Simulation summary

a (111) SrO/BaO superlattice in the rock-salt structure (alternating slabs of 2 and 1 cation planes, no applied stress, P-3m1, pseudocubic basis (a ≤ b ≤ c)) was studied in LDA (remark: not checked against measurements), where its lattice parameter a equals 5.192 Å, its length of lattice vector b equals 5.192 Å, its unit-cell edge length c equals 5.192 Å, its V/f.u. equals 34.99 Å^3 and its largest cell-angle deviation Δθ_max from 90° equals 0.3 °.

Within r²SCAN, sphalerite-type Al0.67Sc0.33N with In occupying 4.17% of the cation sublattice (zero external stress, random alloy modelled by one Al30Sc16In2N48 SQS) (remark: not checked against measurements) is found to have a lattice parameter a of 4.562 Å.

Within r²SCAN, boron-doped AlN, hexagonal BN-like polymorph with planarity enforced, 8.33% cation-site doping (zero external stress, random alloy modelled by one Al44B4N48 SQS) (remark: not checked against measurements) is found to have a lattice parameter a of 3.204 Å and a cell parameter c of 4.300 Å.

Within r²SCAN+rVV10, h-BN-like AlN constrained to flat layers with 33.3% cation-site Sc forming continuous columns along [0001] (fully relaxed Al32Sc16N48 supercell) is found to have a lattice parameter a of 3.419 Å and a cell parameter c of 4.318 Å.

rock-salt AlN doped with 45.8 at.% Sc (cation basis) (zero external stress, random alloy modelled by one Al26Sc22N48 SQS) was studied in GGA-PBEsol, where its lattice parameter a equals 4.266 Å.

Within GGA-PBEsol, tetragonal YRh2Si2 [#139] is found to have a lattice parameter a of 4.0125 Å and a cell parameter along the c axis of 9.9197 Å. In experiments on it, a = 4.018, c = 9.897 Å (powder, X-ray diffraction).

Within r²SCAN+rVV10, Y,Nb-codoped polar orthorhombic HfO2 (Pca2₁) with 6.25% Y and 6.25% Nb on the cation sites ((001) layer biaxially strained by 0%, one Hf28Y2Nb2O64 quasirandom cell, no configurational averaging) (remark: not checked against measurements) is found to have a lattice parameter a of 5.240 Å, a unit-cell dimension along the b axis of 5.030 Å and a cell parameter c of 5.056 Å.

tetragonal Hf2Zn [#139] was studied in RPBE, where its lattice parameter a equals 3.274 Å and its cell parameter along the c axis equals 11.429 Å. In experiments on it, a = 3.25, c = 11.21 Å (MoSi2 type).

Within r²SCAN, orthorhombic Y3Os [#62] (unit cell chosen so that c < a < b) is found to have a lattice parameter a of 7.396 Å, a length of lattice vector b of 9.104 Å and a cell parameter along the c axis of 6.389 Å.

YRh3Si2 [Imma] (axes c < a < b) was studied in r²SCAN, where its lattice parameter a equals 7.134 Å, its length of lattice vector b equals 9.571 Å and its cell parameter along the c axis equals 5.522 Å.

Within LDA, zinc blende AlN with Y on 25% of the cation sites (stress-free, one quasi-random Al36Y12N48 cell) (remark: not checked against measurements) is found to have a lattice parameter a of 4.547 Å.

a rutile TiO2 supercell (8 formula units) containing 1 interstitial H plus 1 Al substituting for Ti (coherent (110) epitaxy on RuO2, most stable of the configurations tested, P1, ideal rutile setting with a ≤ b) was studied in GGA-PBEsol (remark: not checked against measurements), where its lattice parameter a equals 4.444 Å, its length of lattice vector b equals 4.541 Å, its unit-cell edge length c equals 3.094 Å, its V/f.u. equals 31.20 Å^3 and its largest cell-angle deviation Δθ_max from 90° equals 1.5 °.

polar orthorhombic (Pca21) HfO2 with La on 6.25% of the cation sites and compensating vacancies on 1.56% of the O sites ((001) film at +3% biaxial strain, one quasi-random Hf30La2O63 cell) was studied in GGA-PBEsol (remark: not checked against measurements), where its lattice parameter a equals 5.417 Å, its unit-cell dimension along the b axis equals 5.195 Å and its cell parameter c equals 5.009 Å.

rock-salt Zn0.67Mg0.33O doped with 8.33 at.% Be (cation basis) (zero external stress, random alloy modelled by one Zn28Mg16Be4O48 SQS) was studied in LDA (remark: not checked against measurements), where its lattice parameter a equals 4.180 Å.

tetragonal LaC2 [I4/mmm] was studied in r²SCAN, where its lattice parameter a equals 3.954 Å and its cell parameter along the c axis equals 6.576 Å. When LaC2 (I4/mmm) is measured, a = 3.93, c = 6.57 Å (CaC2 type).

Within r²SCAN, NaCl-type Al0.67Sc0.33N with Si on 12.5% of cation sites, compensated by 4.17% cation-site vacancies (zero external stress, random alloy modelled by one Al24Sc16Si6N48 SQS) (remark: not checked against measurements) is found to have a lattice parameter a of 4.206 Å.

Si-substituted Pca2₁ ZrO2, 6.25% of cation sites ((111) layer biaxially strained by -1%, one Zr30Si2O64 quasirandom cell, no configurational averaging) was studied in r²SCAN+rVV10 (remark: not checked against measurements), where its lattice parameter a equals 5.276 Å, its unit-cell dimension along the b axis equals 5.032 Å and its cell parameter c equals 5.045 Å.

Within GGA-PBEsol, rock salt AlN with Be on 4.17% of the cation sites and O on 4.17% of the anion sites (stress-free, one quasi-random Al46Be2N46O2 cell) (remark: not checked against measurements) is found to have a lattice parameter a of 4.038 Å.

magnesium- and tantalum-codoped wurtzite AlN, with 25% and 12.5% of cation sites occupied, respectively ((0001) layer biaxially strained by +2%, one Al30Mg12Ta6N48 quasirandom cell, no configurational averaging) was studied in GGA-PBEsol (remark: not checked against measurements), where its lattice parameter a equals 3.291 Å and its cell parameter c equals 4.930 Å.

rock salt GaN (variable-cell relaxation to zero stress) was studied in r²SCAN+rVV10, where its lattice parameter a equals 4.209 Å.

Within RPBE, W [Im-3m] (under a constant hydrostatic pressure of 4 GPa) is found to have a lattice parameter a of 3.182 Å. When W (bcc, Im-3m) at ambient pressure is measured, a = 3.165 Å (298 K).

TiO2 anatase (pseudomorphic (101) layer, biaxial strain ε∥ = 0%, I41/amd, indexed on the ideal anatase cell) was studied in LDA (remark: not checked against measurements), where its lattice parameter a equals 3.742 Å, its length of lattice vector b equals 3.742 Å, its unit-cell edge length c equals 9.461 Å and its V/f.u. equals 33.13 Å^3.

layered hexagonal (held flat) GaN with Zn on 25% of the cation sites and Zr on 25% of the cation sites (stress-free, one quasi-random Ga24Zn12Zr12N48 cell) was studied in GGA-PBEsol (remark: not checked against measurements), where its lattice parameter a equals 3.447 Å and its cell parameter c equals 4.678 Å.

wurtzite GaN with Zn on 16.7% of the cation sites and Si on 16.7% of the cation sites ((0001) film at 0% biaxial strain, one quasi-random Ga32Zn8Si8N48 cell) was studied in r²SCAN+rVV10 (remark: not checked against measurements), where its lattice parameter a equals 3.148 Å and its cell parameter c equals 5.128 Å.